Crystal  Symmetry  Case  Functional  Result  experiment
A15 V3Ge  Pm-3n  -  PET-OMat-S (machine-learned potential)  cell volume per atom 13.5 Å^3/atom  volume 13.55 Å³/atom (diffraction)
LaPd2  P6/mmm  +2% biaxial strain in the (0001) plane  DFT-PBE  electronic DOS in a window of about ±0.2 eV centered on the Fermi energy 0.553 states/eV per atom; ⟨vF⟩ 4.483 10⁵ m/s; average in-plane stress (σxx + σyy)/2 (tensile > 0) 3.770 GPa  -
AlW3  Pm-3n, No. 223  -  DFT-r2SCAN  formation enthalpy -0.08 eV per atom  -
rock-salt LaSe  Fm-3m  -  DFT-PBEsol  electronic DOS in a window of about ±0.2 eV centered on the Fermi energy 0.589 states/eV per atom; ⟨vF⟩ 6.953 10⁵ m/s  -